Compound  Space group  Method  Volume at 300 K with vibrations by r2SCAN [Å³ per atom]  experiment
BaMn2P2  I4/mmm, tetragonal  r2SCAN, at 300 K with vibrations  21.64  volume 21.29 Å³/atom (diffraction)